Formula & Symmetry & Case & Theory & Result & expt. \\
\hline
Sr2BeN2 & I4/mmm & - & derived from the RPA on formation and cohesion (on PBEsol's orbitals) & formation energy per N atom by the RPA -2.29 eV & - \\
ScMgGa & Cmcm & - & r2SCAN meta-GGA & formation energy -0.39 eV/atom & - \\
CrBO3 (chromium borate) & Pnma & compare: structure & RPBE & volume in RPBE 9.40 Å³ per atom; formation energy in RPBE -1.982 eV per atom; largest moment on an atom in RPBE 2.41 μB & CrBO3 (R-3c): volume 8.59 Å³/atom (diffraction) \\
ordered Cs0.5K0.5SrCl3 & Pmc2_1 & - & r²SCAN+rVV10 & volume 32.8 Å³/atom & - \\
TlCr5Te8 & C2/m & - & r²SCAN+rVV10 & largest atomic moment 3.22 μB; magnetisation 0.47 T; size of the spin polarisation at Fermi level 98 %; lead of parallel spins over the best other order 16 meV per magnetic atom & - \\
CePd2As2 & I4/mmm & - & r2SCAN meta-GGA & net magnetic moment 0.00 μB/atom & saturation moment per atom 0.4 μB (tetragonal ThCr2Si2-type, single crystal, in a saturating field, 2 K, isothermal magnetisation) \\
Sr3Ge4O5Se6 & Cm & - & r2SCAN meta-GGA & net magnetic moment 0.00 μB/atom & - \\
Cs2KIrF6 & Fm-3m & - & r2SCAN meta-GGA & volume 18.8 Å³/atom & - \\
Li5BO4 & Pbca & - & r²SCAN+rVV10 & formation energy -2.26 eV/atom & - \\
ThI2Cl2 & C2/m & - & HSE06 hybrid DFT & calculated least direct gap 3.74 eV & - \\
RbLi2InBr4 & Amm2 & - & r²SCAN+rVV10 & net magnetic moment 0.00 μB/atom & - \\
NaW2O6 & P4/mmm & - & DFT (PBE) & bulk modulus 223 GPa & - \\
CuGaBr4 & I-4 & - & HSE06 hybrid DFT & calculated least direct gap 3.38 eV & - \\
YMnPO & P4/nmm & - & r2SCAN meta-GGA & net magnetic moment 0.00 μB/atom & - \\
CsAuTe & Pmma & - & HSE06 hybrid DFT & net magnetic moment 0.00 μB/atom & - \\
RbSnBi & P6_3mc & spin-restricted & DFT (PBE) & volume 42.5 Å³/atom & - \\